Calculated properties

Formula & Space group & System & Method & Enthalpy of formation [eV atom⁻¹] & measured \\
\hline
trigonal MgLi₂O₂ & P3̄m1 & - & r²SCAN & -2.3 & - \\
In2Se3 & P21/m & - & r²SCAN & -0.7 & In2Se3 (phase not stated): formation enthalpy = -82.2 kcal/mol (298 K, combustion calorimetry) \\
orthorhombic CaSrSi & Pnma & - & HSE & -0.5 & - \\
Ba3SbN & R3m & - & r2SCAN+rVV10 & -1.1 & - \\
monoclinic HfHgS₃ & C2/m & - & r2SCAN+rVV10 & -1.0 & - \\
orthorhombic V₃Th₂KO₁₂ & Fddd & - & r²SCAN & -3.1 & - \\
trigonal Zn₂RbAsTe & P3m1 & - & HSE & -0.6 & - \\
cubic Al₃Na₄Si₃O₁₂Cl & P4̄3n & - & r2SCAN+rVV10 & -2.9 & formation enthalpy = -13458 kJ/mol for Na8Al6Si6O24Cl2 (sodalite, 298.15 K) \\
Sr(ClO2)2 & Amm2 & - & r²SCAN & -0.8 & - \\
tetragonal BeTc₂Si₂ & I4/mmm & - & r²SCAN & -0.4 & - \\
orthorhombic MgNaSeCl & Pmc2₁ & - & r²SCAN & -1.7 & - \\
hexagonal LuLiC & P6̄2m & - & r²SCAN & -0.2 & - \\
YNiSi & I41md & - & r²SCAN & -0.8 & - \\
β-WB & Cmcm & - & r²SCAN & -0.4 & WB (tetragonal, I41/amd): formation enthalpy = -66.1 kJ/mol (298 K) \\
orthorhombic TaTiInN₄ & Ima2 & - & r²SCAN & -1.1 & - \\
orthorhombic HgCa₂As₂ & Cmc2₁ & - & r2SCAN+rVV10 & -1.0 & - \\
orthorhombic lithium carbide & Immm & - & r²SCAN & -0.1 & formation enthalpy = -59.4 kJ/mol (give or take 0.022, at 298 K, from the heat of hydrolysis) \\
tetragonal BeTa₂B₂ & P4/mbm & - & r²SCAN & -0.5 & - \\
orthorhombic LaB₂C₆ & Pmmm & - & r²SCAN & -0.2 & - \\
Li2PdPt & P-6m2 & - & optB86b-vdW & -0.5 & - \\
Ti₃GeC₂ MAX phase & - & - & r²SCAN & -1.0 & - \\
spinel cadmium gallate & - & - & r²SCAN & -1.9 & formation enthalpy = -324.1 kcal/mol (298 K) \\
hexagonal Hf₂NS & P6₃/mmc & - & GGA-PBEsol & -1.7 & - \\
NaHoIn6 & P4/mmm & - & r²SCAN & -0.3 & - \\
orthorhombic HgCuSeCl & Pbam & - & r²SCAN & -0.5 & - \\
KIn(CO3)2 & R-3 & - & HSE & -1.7 & - \\
AlSeBr & Pnma & - & r2SCAN+rVV10 & -1.1 & - \\
orthorhombic OsDyB₂ & Pnma & - & r²SCAN & -0.7 & - \\
monoclinic Zn₆K₂O₇ & C2/m & - & r²SCAN & -1.5 & - \\
rhombohedral In₃PTe₂ & R3m & - & r²SCAN & -0.4 & - \\
monoclinic NbO₄Cl & P2₁ & - & r2SCAN+rVV10 & -1.5 & - \\
triclinic VBi₂KO₆ & P1 & spin-paired calculation & r²SCAN & -1.8 & - \\